Computed values

Formula & Symmetry & Case & Theory & Remark & Result & experiment \\
\hline
AgF2 (silver difluoride) & Pbcn & (010) surface, 5.3 Å film & hybrid DFT (HSE06) & - & theoretical band gap 0.57 eV & bulk AgF2 (alpha-AgF2, Pbca): band gap = 2.2 eV (ceramic, spectroscopic ellipsometry) \\
Pt3NiCuAl7 & Amm2 & neutral Pt vacancy (V_Pt) (next to 7 Al and 1 Ni), 24-atom cell, from the pure elements & hybrid DFT (HSE06) & doubtful: it includes the strain energy of another functional's geometry & formation energy 3.66 eV & - \\